Crystal; Symmetry; Case; Functional; Remark; Result; experiment
CoPtSi2; Pm; at 3 GPa; GGA-PBEsol; -; "maximum first-shell Pt–neighbour separation r_max 2.925 Å; relative volume change -1.384 %"; -
GeNb3C3Sn; Pmm2; -; GGA-PBEsol; -; computed bandgap 0.00 eV; -
triclinic O4ScTa; #2; under uniaxial strain of +1.5% in the [100] direction; GGA-PBEsol; -; "strain energy 1.532 meV/atom; uniaxial stress σ (positive in tension) 3.406 GPa"; -
monoclinic Ga5N6Sc; #8; -; GFN1-xTB (tight binding); -; compression modulus 103 GPa; -
trigonal Cd2Fe2O9Ta2; #165; -; PBE+U; -; largest atomic spin magnetic moment 3.760 μ_B; -
Co2PtNiSi4; Pm; at 6 GPa; GGA-PBEsol; -; "maximum first-shell Si–neighbour separation r_max 2.672 Å; relative volume change -2.773 %"; -
trigonal ordered Si0.375Ge0.625; #156; -; HSE06 hybrid DFT; -; computed bandgap 0.93 eV; -
tetragonal MgNaSb; #129; -; PBE0@PBE; -; computed smallest direct gap 2.361 eV; -
monoclinic ordered In0.625Al0.375N; #12; biaxially strained by -0.5% in the (010) plane; GGA-PBEsol; -; average volume per atom 10.9 Å3/atom; -
trigonal AgCl6Li5; #164; under uniaxial strain of -3% in the [1-100] direction; WC; -; computed smallest direct gap 3.354 eV; -
tetragonal Ba2FeNbO6; #123; biaxially strained by -1% in the (110) plane; PET-OMat-S (machine-learned potential); not the ground state; "strain energy 2.437 meV/atom; average of the two in-plane principal stresses (tension taken as positive) -2.833 GPa"; -
rock-salt BrLi; -; -; MACE-MPA-0 (machine-learned potential); without LO-TO splitting; maximum zone-center phonon frequency (no LO-TO splitting) 136 cm⁻¹; BrLi (Fm-3m): highest zone-centre phonon 170 cm⁻¹ (film, far-infrared transmission)